Simulation summary

At the DFT-PBE level, trigonal Al2Ga2N3As [P3m1] (in the Ga2Al2N3P lattice) shows a mean nearest-neighbour distance of 1.992 Å and a ⟨dNN⟩ (As site, 4-fold coordination) of 2.340 Å.

According to GFN1-xTB (tight binding), monoclinic GeSi5N8 [Pm] (+1% uniaxial strain parallel to [100]) has an atomic volume of 11.6 Å^3/atom.

According to DFT-PBE, monoclinic Ti6CN5 [P2/m] (remark: doubtful: it includes the strain energy of another functional's geometry) has a formation energy of -1.60 eV per atom.

According to DFT-PBEsol, TiWPtAl [P4mm] has a formation energy of -0.45 eV per atom.

At the DFT-r2SCAN level, tetragonal NbRuBa2O6 [P4/mmm] (biaxially strained by +2% in the (001) plane) shows a theoretical electronic band gap of 0.00 eV.

According to PET-OMat-S (machine-learned potential), tetragonal Ce2TeS [P4/mmm] has a formation energy of -1.57 eV per atom.

At the DFT-PBE level, trigonal In3PSb2 [P3m1] shows a N(E) within ~0.2 eV of EF of 0.051 states/eV per atom, a Voigt–Reuss–Hill shear modulus of 21.04 GPa, a VRH Young's modulus of 54.03 GPa, a c11 of 72.15 GPa, a c12 of 27.82 GPa and a c13 of 23.66 GPa.

According to PET-OMat-S (machine-learned potential), fcc Cu (-0.8% uniaxial strain parallel to [110]) has an energy relative to the unstrained structure of 0.337 meV atom⁻¹ and a uniaxial stress (tension positive) of -1.184 GPa.

Measurements on GeS (Pnma) find a smallest direct gap of 1.6 eV (single crystal, room-temperature absorption). According to LDA+SOC, rock-salt GeS [Fm-3m] (remark: doubtful: the gap is so narrow that the bands may be crossed or inverted) has a theoretical Eg^dir of 0.059 eV.

According to SevenNet-0 (machine-learned potential), orthorhombic Mo3HfN4 [Cmmm] (remark: doubtful: it relaxed to a cell whose proportions differ from the given one's by over 8%) has a wavenumber of the lowest-lying optical phonon at the Brillouin zone centre (negative if imaginary) of -239.8 cm^-1.

According to DFT-PBE, monoclinic NiCoIr2Si4 [Pm] (+1.8% [001]/[010] shear strain) has an energy relative to the unstrained structure of 1.499 meV atom⁻¹ and a shear component of the stress tensor of 1.998 GPa.

At the PET-OMAD-S (machine-learned potential) level, Ag9InGeBi [P3m1] shows a wavenumber of the lowest-lying optical phonon at the Brillouin zone centre (negative if imaginary) of 40.76 cm^-1.

At the DFT-PBE level, orthorhombic Si3C2 [Imm2] (at 10 GPa) shows a N(E) within ~0.2 eV of EF of 0.156 states/eV per atom.

At the DFT-PBEsol level, monoclinic Au2GeO2 [C2/c] shows an effective mass of electrons of 0.74 m0.

At the HSE06@PBE level, tetragonal GeS2 [I-42d] shows a theoretical Eg^dir of 3.603 eV.

According to EAM (force field), hexagonal Pb3CuZr5 [P6_3/mcm] (at 2 GPa) (remark: doubtful: it relaxed to a cell whose proportions differ from the given one's by over 8%; without LO-TO splitting) has a maximum zone-center phonon frequency (no LO-TO splitting) of 229 cm^-1.